We ran DFT-r2SCAN on Zr5Hf3C4S2O2 [Pm, monoclinic] and found that its formation energy is -1.74 eV atom⁻¹.
When the (11-20) surface of ScZnIn [P63mc] (6.7 Å film) is calculated with DFT-HSE06, the density of states N(E) averaged over approximately E_F ± 0.2 eV is 0.562 states/eV per atom.
When a sheet of MnCoS2 [P-4m2] (2 layers) is calculated with rev-vdW-DF2, the calculated band gap is 0.00 eV.
When AgMgBa [I4/mmm, tetragonal] is calculated with r2SCAN+SOC, the calculated band gap is 0.00 eV.
Measurements on KCrO2 (R-3m) find a volume of 11.97 Å³/atom (diffraction). When potassium chromite [P63/mmc, hexagonal] is calculated with MACE-MPA-0 (machine-learned potential) (remark: not the ground state), the mean atomic volume is 12.8 Å^3/atom.
We ran HSE06+D3 on a sheet of ZrSnS4 [C2/c] (2 layers) and found that its IP is 7.39 eV.
When InAl5P4Sb2 [P3m1] is calculated with optB88-vdW, the density of states N(E) averaged over approximately E_F ± 0.4 eV is 0.109 states/eV per atom.
We ran MACE-MPA-0 (machine-learned potential) on MnCd4S4Se [I-4, tetragonal] and found that its mean atomic volume is 26.1 Å^3/atom.
We ran DFT-r2SCAN on a carbon substitutional on sulfur (site 3 of 6) in HP2-silicon disulfide (1 in 24) and found that its total spin magnetic moment of the cell is 2 μB and its maximum local spin moment is 1.025 μB.
We ran DFT-PBEsol on a (10-10)-oriented surface of NiSn2F6 [P-3, trigonal] (20.3 Å film) and found that its surface energy is 0.19 J m-2.
We ran DFT-PBEsol on a neutral Cu vacancy in CaYCu2Ge2 [P-3m1] (24-atom cell, from the pure elements) and found that its formation energy is 1.01 eV.
We ran DFT-PBEsol on a carbon substitutional on nitrogen in AuTi3N [Cmcm, orthorhombic] (1 in 6) and found that its energy of substitution is 2.15 eV.
When a neutral silver antisite on the gold site in Ag2Au [I4/mmm, tetragonal] (27-atom cell) is calculated with DFT-r2SCAN, the average nearest-neighbor outward relaxation at the defect site is -0.005 Å and the maximum host-atom displacement is 0.007 Å.
When a neutral bromine interstitial in TaCl3Br [Immm, orthorhombic] (30-atom cell) is calculated with PBE0, the calculated widest band gap in the vicinity of the Fermi level is 2.104 eV, the calculated HOMO-LUMO energy gap ΔE_HL is 2.104 eV, the total spin magnetic moment of the cell is 1 μB and the maximum local spin moment is 0.315 μB.
When Ru substituting for Nb in D022 NbAl3 [I4/mmm] (1 in 9) is calculated with vdW-DF2, the energy of substitution is 0.55 eV.
When an arsenic substitutional on aluminum in aluminum diboride [P6/mmm, hexagonal] (1 in 18) is calculated with DFT-PBEsol (remark: doubtful), the energy of substitution is 3.04 eV.